Computed values

DFT (PBEsol) run on AgCuSn2 (space group #164) (remark: doubtful: it includes the strain energy of another functional's geometry) finished: ΔE_f = 0.0 eV atom⁻¹
WC run on AlBN2 (space group #160) finished: harmonic average of the effective mass of holes over crystal directions = 0.671 m_e
SevenNet-l3i5 (machine-learned potential) run on rhombohedral BiFeO3 (space group #161) finished: volume per atom = 13 Å3/atom; vs experiment: volume = 12.40 Å³/atom (10 K, diffraction)
DFT (PBE) run on Zn2SeTe (space group P-4m2), +1% uniaxial strain along [110] finished: unit-cell parameter a = 4.235 angstrom, cell parameter along the c axis = 5.925 angstrom, density = 5.271 g/cm³, average nearest-neighbor distance = 2.556 angstrom, minimum first-shell distance around Te = 2.645 angstrom, maximum first-shell bond length around tellurium = 2.645 angstrom
DFT (PBEsol) run on PbMgSSe (space group #160) finished: harmonic average of the effective mass of holes over crystal directions = 0.608 m_e
mBJ run on MgCd2ZnS4 (space group #156), -0.8% strain applied along the [11-20] axis finished: harmonic average of the effective mass of holes over crystal directions = 0.798 m_e
DFT (PBEsol) run on ZrSiSe (space group #129) finished: bulk modulus B_0 = 118 GPa; vs experiment: bulk modulus = 80 GPa (tetragonal P4/nmm, 298 K, Birch-Murnaghan fit, B0' = 16, high-pressure synchrotron XRD)
HSE03 run on MgZnBi4O12 (space group #6), biaxially strained by +1.6% in the (001) plane, cell otherwise fixed finished: calculated minimum direct energy gap = 0.743 eV
Vashishta (force field) run on wurtzite InP (space group #186) (remark: without LO-TO splitting) finished: ω_max(Γ) = 358 1/cm; vs experiment: InP (zincblende, F-43m): highest zone-centre phonon = 308.2 cm⁻¹ (4.2 K, quoted from earlier work)
MACE-MPA-0 (machine-learned potential) run on W3MoC4 (space group Imm2), -0.75% uniaxial strain along [100] finished: elastic strain energy = 1.112 meV/atom, applied uniaxial stress (σ > 0 for tension) = -4.646 GPa
PET-MAD-S 1.6 (machine-learned potential) run on Si3C2Ge (space group Imm2), -0.8% uniaxial strain along [100] finished: volume per atom = 13 Å3/atom
DFT (PBEsol) run on Hg3SSe2 (space group #119), lattice parameters set to Cd3SSe2 values finished: bulk modulus B_0 = 62 GPa
DFT (PBE) run on Pb2MgF6 (space group #164) finished: ΔE_f = -2.7 eV atom⁻¹
r2SCAN meta-GGA run on SnPbCl4 (space group #10) finished: calculated energy band gap = 2.5 eV
non-SCC DFTB (tight binding) run on SiO2 (space group #15), -1.5% strain applied along the [001] axis finished: elastic strain energy = 0.366 meV/atom, applied uniaxial stress (σ > 0 for tension) = -0.541 GPa
DFT (PBE) run on trigonal Te (space group #154), ε = +3.6% along [0001], all other strain components zero finished: frequency of the lowest Γ-point optical mode (negative values denote imaginary frequencies) = 75.62 1/cm
HSE06@PBE run on Zr2SnPtSe8, sheet, +1.6% uniaxial strain along a shortest lattice vector finished: calculated minimum direct energy gap = 0.940 eV
CHGNet 0.3.0 (machine-learned potential) run on orthorhombic TiNiSi (space group #62), (001) in-plane biaxial strain of -1.5% finished: elastic strain energy = 2.513 meV/atom, mean biaxial stress (tension positive) = -1.897 GPa
WC run on MgNi2Zn (space group #225) finished: DOS within ~0.2 eV of E_F = 0.585 states/eV per atom, average v_F = 4.545 10⁵ m/s
DFT (PBE) run on Zr2Nb3C2N3 (space group #8), +1.5% strain applied along the [100] axis finished: DOS at the Fermi level = 0.349 states/eV per atom
DFT (PBE) run on Ta2MoOs (space group #225) finished: bulk modulus B_0 = 266 GPa
PBE+U run on CsCoTiF7 (space group #63) finished: magnetic moment per atom = 0.3 μ_B/atom
DFT (PBE) run on Fe2CoNi5 (space group #47), biaxially strained by -2.4% in the (100) plane, cell otherwise fixed finished: calculated energy band gap = 0.0 eV
r2SCAN+D3(BJ) run on Bi2Sc4SeTe8 (space group Cm) finished: volume per atom = 31 Å3/atom
PET-MAD-S 1.6 (machine-learned potential) run on ZrTiO4 (space group #65), (100) in-plane biaxial strain of +0.8% finished: volume per atom = 12 Å3/atom
r2SCAN meta-GGA run on Ca2VSi2O8 (space group P4bm) finished: magnetic moment per atom = 0.1 μ_B/atom
r2SCAN meta-GGA run on Sr2CuNi2O5 (space group #65) finished: calculated k-mesh bandgap (can be wider than the actual bandgap, values under 0.1 eV given as 0) = 0.00 eV
r2SCAN meta-GGA run on GeSiCSn (space group Pmm2), at 8 GPa finished: unit-cell parameter a = 3.178 angstrom, cell parameter along the b axis = 3.883 angstrom, cell parameter along the c axis = 5.429 angstrom, density = 5.736 g/cm³, average nearest-neighbor distance = 2.073 angstrom, minimum first-shell distance around C = 1.874 angstrom
HSE06 hybrid DFT run on C (space group Fd-3m), +1% biaxial strain in the (001) plane finished: calculated energy band gap = 5.0 eV; vs experiment: unstrained C (diamond, Fd-3m): band gap = 5.45 eV
SCAN run on MgAl2N2F2 (space group #216) (remark: doubtful: it includes the strain energy of another functional's geometry) finished: ΔE_f = -2.0 eV atom⁻¹
SevenNet-l3i5 (machine-learned potential) run on SrCd2F6 (space group P-3m1) finished: modulus of rigidity (Hill average) = 26.49 GPa, polycrystalline Young's modulus (Hill) = 72.00 GPa, elastic tensor component C11 = 114.4 GPa, elastic tensor component C12 = 65.86 GPa, elastic tensor component C13 = 71.11 GPa, elastic tensor component C33 = 122.1 GPa
DFT-LDA run on Ta2SbVO10 (space group #6) finished: harmonic average of the effective mass of holes over crystal directions = 1.759 m_e